Calculated properties

Within AM05, Y₆N₅F (space group C2/m, no. 12) is found to have a density of states within about 0.4 eV of the Fermi energy of 0.207 states/eV per atom.
A neutral native Al interstitial (Alᵢ) in La₂Ir₃PdAl₄ (space group P4̄m2, no. 115) (supercell of 40 atoms) was studied in r2SCAN, where its displacement d_max of the most displaced host atom equals 0.533 Å.
A neutral vacant Ag site (VAg) (site 2 of 2) in Ag₄GeSb₃Te₈ (space group R3̄m, no. 166) (32-atom cell, chemical potentials of the pure elements) was studied in PET-OMat-S (machine-learned potential), where its formation enthalpy equals -0.08 eV.
Mo3Cr (space group P4/mmm) was studied in PBEsol, where its calculated electronic band gap equals 0.00 eV.
Within r2SCAN, NiCr₂S₄ (space group Fd3̄m, no. 227) (remark: doubtful) is found to have a density of states within about 0.4 eV of the Fermi energy of 0.440 states/eV per atom, a DOS spin polarization near E_F of 75.45 % and a largest local magnetic moment (spin contribution) of 2.833 Bohr magnetons. Experimentally, NiCr2S4 (C2/m) has an ordered moment of 1.57 μB (for Cr, 1.8 K, powder neutron diffraction).
FePbO₃ (space group R3̄, no. 148) was studied in HSE06 (remark: doubtful: the run may have ended in a false, metastable or unconverged electronic or spin state), where its calculated electronic band gap equals 1.42 eV.
Within LDA, the (001) surface of ZrSnO4 (space group C2/c) (7.6 Å film) (remark: doubtful: it includes the strain energy of another functional's geometry) is found to have a surface energy of 1.46 J m-2.
Mo substituting for Nb (site 3 of 3) in Nb3WV2C6 (space group Pm) (1 in 6) was studied in PBEsol, where its energy of substitution equals 1.33 eV.
Zn on the Ni site (ZnNi) in ScNi₄Au (space group F4̄3m, no. 216) (Zn doping level: 6.25%) was studied in r2SCAN, where its density of states within about 0.4 eV of the Fermi energy equals 0.895 states/eV per atom.
Within optB86b-vdW, TiPdZnAl (space group F-43m) is found to have a density of states within about 0.2 eV of the Fermi energy of 0.530 states/eV per atom and a Fermi-surface average of v_F of 3.871 10⁵ m/s.
Within HSE06, the (010) surface of FeCoPt2 (space group Cm) (5.4 Å film) is found to have a calculated electronic band gap of 0.00 eV.
Within SCAN+rVV10, strontium orthosilicate(100) surface (space group P2₁/m, no. 11) (10.4 Å thick film) (remark: doubtful: it includes the strain energy of another functional's geometry) is found to have a surface energy of 0.86 J m-2.
Cd₂ZnS₂Te (space group Cm, no. 8) was studied in PBEsol, where its aggregate shear-wave velocity V_S equals 1.937 km s⁻¹ and its Debye temperature from elastic constants equals 220.4 K.
CsRbAs₃ (space group Fmmm, no. 69) was studied in PET-MAD-S 1.6 (machine-learned potential), where its heat of formation equals -0.57 eV/atom.
Mg on the Si site (MgSi) in yttrium disilicide (space group P6/mmm, no. 191) (1-in-16 replacement) was studied in r2SCAN+SOC, where its energy of substitution equals 0.05 eV.
Mg2Cd3S4Te (space group R3m) was studied in optB88-vdW, where its calculated widest band gap in the vicinity of the Fermi level equals 0.463 eV and its calculated gap between the highest occupied and lowest unoccupied levels equals 0.463 eV.
ZrMoN₂(010) surface (space group Pnma, no. 62) (4.5 Å thick film) was studied in r2SCAN, where its work function equals 3.72 eV.
A neutral C interstitial (Cᵢ) in BaMg₂PtAu (space group I4mm, no. 107) (25-atom cell, chemical potentials of the pure elements) was studied in SevenNet-0 (machine-learned potential), where its formation enthalpy equals 1.56 eV.
Sr₂Zn₃(110) surface (space group Cmce, no. 64) (5.0 Å thick film) was studied in HSE06 (remark: doubtful: it includes the strain energy of another functional's geometry), where its surface energy equals 0.52 J m-2.
SrPt₄Ga₂(001) surface (space group P4₂/mnm, no. 136) (4.0 Å thick film) was studied in optB88-vdW, where its work function equals 3.84 eV.
Within PET-OMat-S (machine-learned potential), P on the C site (PC) (site 1 of 4) in Ge₇Si₅C₄ (space group P1, no. 1) (1-in-8 replacement) is found to have an energy of substitution of -1.19 eV.
Within PBEsol, a (0001) film of Co3Pd (about 8 Å thick) is found to have a calculated electronic band gap of 0.00 eV.
Within r2SCAN+D3(BJ), P on the O site (PO) in mercuric oxide (space group P3₂21, no. 154) (1-in-12 replacement) is found to have a cell length a of 3.618 Å, a c of 8.797 Å, a ⟨d⟩ from the doped site to its 2 NNs of 2.339 Å and a relative change in volume per atom of 3.919 %.
Within rev-vdW-DF2, a sheet of CaPS₃ (space group C2/m, no. 12) (2 layers thick) is found to have an average nearest-neighbour interatomic distance of 2.203 Å, a thickness excluding van der Waals radii of 9.943 Å and a mean spacing of neighbouring layers of 6.554 Å.